According to r2SCAN meta-GGA, cubic ZrOs (Pm-3m, cubic) has a density ρ of 13.33 g/cm^3, a signed distance to the hull of all other phases (positive above) of -114 meV per atom, a cohesion energy of 7.53 eV per atom and a DOS at EF of 0.18 per eV per atom.

According to r2SCAN meta-GGA, tetragonal YNbGe (P4/nmm, tetragonal) has a density ρ of 6.63 g/cm^3, a signed distance to the hull of all other phases (positive above) of -37 meV per atom, a cohesion energy of 5.57 eV per atom and a DOS at EF of 0.32 per eV per atom.

At the r2SCAN meta-GGA level, orthorhombic MgZr2In3 (Cmmm, orthorhombic) shows a density ρ of 7.01 g/cm^3, a signed distance to the hull of all other phases (positive above) of -9 meV per atom, a cohesion energy of 3.78 eV per atom and a DOS at EF of 0.39 per eV per atom.

According to r2SCAN meta-GGA, HoAuPb (F-43m) has a density ρ of 12.26 g/cm^3, a signed distance to the hull of all other phases (positive above) of -84 meV per atom and a DOS at EF of 0.03 per eV per atom.

According to r2SCAN+U+rVV10, triclinic CuNiCr2O8 (P-1, triclinic) has a density ρ of 4.26 g/cm^3 and a signed distance to the hull of all other phases (positive above) of -4 meV per atom.

According to r2SCAN meta-GGA, orthorhombic Rb3AgSi4 (Pmmn, orthorhombic) has a density ρ of 3.07 g/cm^3, a signed distance to the hull of all other phases (positive above) of -19 meV per atom and a cohesion energy of 3.09 eV per atom.

According to r2SCAN meta-GGA, InF3 (R-3c) has a density ρ of 4.83 g/cm^3 and a cohesion energy of 4.06 eV per atom. In experiments on it, the density is 4.39 g/cm³ (hexagonal, 298 K) and the cohesive energy is 4.31 eV per atom (heats of formation).

At the r2SCAN+rVV10 level, Pd7WSe16 (R-3) shows a density ρ of 7.70 g/cm^3, a signed distance to the hull of all other phases (positive above) of 79 meV per atom, a cohesion energy of 3.73 eV per atom and a DOS at EF of 0.45 per eV per atom.

According to r2SCAN meta-GGA, rhombohedral KNdO2 (R-3m, rhombohedral) has a density ρ of 5.04 g/cm^3 and a signed distance to the hull of all other phases (positive above) of -122 meV per atom. Experiment gives KNdO2 (R-3m) a density of 5.15 g/cm³ (α-NaFeO2 type, powder, directly measured, not X-ray density).

At the r2SCAN+rVV10 level, Pt3SnBi2 (Cmcm) shows a density ρ of 14.22 g/cm^3, a signed distance to the hull of all other phases (positive above) of 15 meV per atom, a cohesion energy of 4.86 eV per atom and a DOS at EF of 0.41 per eV per atom.

According to r2SCAN meta-GGA, 2H-gallium phosphide has a density ρ of 4.13 g/cm^3, a signed distance to the hull of all other phases (positive above) of 9 meV per atom and a cohesion energy of 3.63 eV per atom. In experiments on GaP (F-43m), the cohesive energy is 3.61 eV per atom (with the zero-point energy taken out). In experiments on GaP (zinc-blende, F-43m), the density is 4.129 g/cm³ (X-ray density from lattice constant).

According to r2SCAN meta-GGA, rhombohedral ordered ScTe0.5Se0.5 (R-3m, rhombohedral) has a density ρ of 5.39 g/cm^3, a signed distance to the hull of all other phases (positive above) of 58 meV per atom, a cohesion energy of 4.77 eV per atom and a DOS at EF of 0.56 per eV per atom.

According to r2SCAN meta-GGA, cubic Ti16BC15 (Im-3m, cubic) (without spin polarization) has a density ρ of 4.86 g/cm^3, a cohesion energy of 7.05 eV per atom and a DOS at EF of 0.141 per eV per atom.

At the r2SCAN+rVV10 level, monoclinic AgMg2InSe4 (Cm, monoclinic) shows a density ρ of 4.56 g/cm^3, a signed distance to the hull of all other phases (positive above) of 36 meV per atom and a cohesion energy of 3.48 eV per atom.

At the r2SCAN meta-GGA level, orthorhombic YAlO3 (yttrium orthoaluminate) (Pnma, orthorhombic) shows a density ρ of 5.35 g/cm^3, a signed distance to the hull of all other phases (positive above) of -1 meV per atom and a cohesion energy of 6.88 eV per atom. In experiments on it, the density is 5.35 g/cm³ (orthorhombic, single crystal, undoped).

At the r2SCAN meta-GGA level, monoclinic ThCu2Ge2 (C2/m, monoclinic) shows a density ρ of 9.53 g/cm^3, a signed distance to the hull of all other phases (positive above) of -53 meV per atom, a cohesion energy of 4.82 eV per atom and a DOS at EF of 0.21 per eV per atom.

According to r2SCAN meta-GGA, tetragonal ScTiAs (P4/nmm, tetragonal) has a density ρ of 5.20 g/cm^3, a signed distance to the hull of all other phases (positive above) of -57 meV per atom, a cohesion energy of 4.98 eV per atom and a DOS at EF of 0.78 per eV per atom.

At the r2SCAN+U level, tetragonal BaMoO3 (P4/mmm, tetragonal) shows a density ρ of 6.89 g/cm^3 and a DOS at EF of 0.142 per eV per atom. In experiments on BaMoO3 (perovskite type, Pm-3m), the density is 7.079 g/cm³ (X-ray cell volume).

At the r2SCAN meta-GGA level, stillwellite-type calcium borophosphate shows a density ρ of 3.16 g/cm^3, a signed distance to the hull of all other phases (positive above) of -7 meV per atom and a cohesion energy of 6.10 eV per atom. Experimentally, it has a density of 3.106 g/cm³ (hexagonal).

According to r2SCAN+U+rVV10, triclinic Ca4Fe9O17 (P1, triclinic) has a density ρ of 4.44 g/cm^3, a signed distance to the hull of all other phases (positive above) of 26 meV per atom and a DOS at EF of 0.10 per eV per atom.

At the r2SCAN meta-GGA level, tetragonal Pr24Mg7Pt (P4/mmm, tetragonal) shows a density ρ of 6.08 g/cm^3, a signed distance to the hull of all other phases (positive above) of 85 meV per atom and a DOS at EF of 1.14 per eV per atom.

According to r2SCAN+rVV10, rhombohedral Sn2BiTe (R-3m, rhombohedral) has a density ρ of 7.71 g/cm^3, a cohesion energy of 3.05 eV per atom and a DOS at EF of 0.608 per eV per atom.

According to r2SCAN meta-GGA, monoclinic NaSrBO3 (sodium strontium orthoborate) (P21/c, monoclinic) has a density ρ of 3.86 g/cm^3, a signed distance to the hull of all other phases (positive above) of -32 meV per atom and a cohesion energy of 5.69 eV per atom. Measurements on NaSrBO3 (P21/c) find a density of 3.824 g/cm³ (X-ray density, powder X-ray diffraction).

According to r2SCAN+rVV10, rhombohedral Sn15TaTe16 (R3m, rhombohedral) has a density ρ of 6.63 g/cm^3, a signed distance to the hull of all other phases (positive above) of 75 meV per atom, a cohesion energy of 3.35 eV per atom and a DOS at EF of 0.06 per eV per atom.

At the r2SCAN meta-GGA level, orthorhombic Th2NiSi3 (Fmmm, orthorhombic) shows a density ρ of 8.44 g/cm^3, a signed distance to the hull of all other phases (positive above) of -51 meV per atom, a cohesion energy of 5.97 eV per atom and a DOS at EF of 0.28 per eV per atom.

At the r2SCAN meta-GGA level, cubic Ga4SnS4 (Pa-3, cubic) shows a density ρ of 4.30 g/cm^3, a signed distance to the hull of all other phases (positive above) of 4 meV per atom and a cohesion energy of 3.62 eV per atom.

According to r2SCAN+rVV10, monoclinic CuMgO2 (C2/m, monoclinic) has a density ρ of 5.16 g/cm^3, a signed distance to the hull of all other phases (positive above) of 48 meV per atom and a cohesion energy of 4.78 eV per atom.

According to r2SCAN+U, monoclinic La2Ni2O5 (C2/c, monoclinic) has a density ρ of 6.89 g/cm^3 and a signed distance to the hull of all other phases (positive above) of 92 meV per atom.

At the r2SCAN meta-GGA level, tetragonal ordered ZnTe0.5Se0.5 (I-42d, tetragonal) shows a density ρ of 5.49 g/cm^3, a signed distance to the hull of all other phases (positive above) of 15 meV per atom and a cohesion energy of 2.63 eV per atom.

At the r2SCAN meta-GGA level, orthorhombic ordered CuTe0.75Se0.25 (Pmm2, orthorhombic) shows a density ρ of 6.58 g/cm^3, a signed distance to the hull of all other phases (positive above) of 21 meV per atom, a cohesion energy of 3.21 eV per atom and a DOS at EF of 0.58 per eV per atom.

At the r2SCAN meta-GGA level, orthorhombic K2AgNbS4 (Fddd, orthorhombic) shows a density ρ of 3.02 g/cm^3, a signed distance to the hull of all other phases (positive above) of -2 meV per atom and a cohesion energy of 4.02 eV per atom.

According to r2SCAN+rVV10, rhombohedral Bi2GeTe4 (R-3m, rhombohedral) has a density ρ of 7.31 g/cm^3, a signed distance to the hull of all other phases (positive above) of 22 meV per atom and a cohesion energy of 2.93 eV per atom. In experiments on it, the density is 7.54 g/cm³ (hexagonal).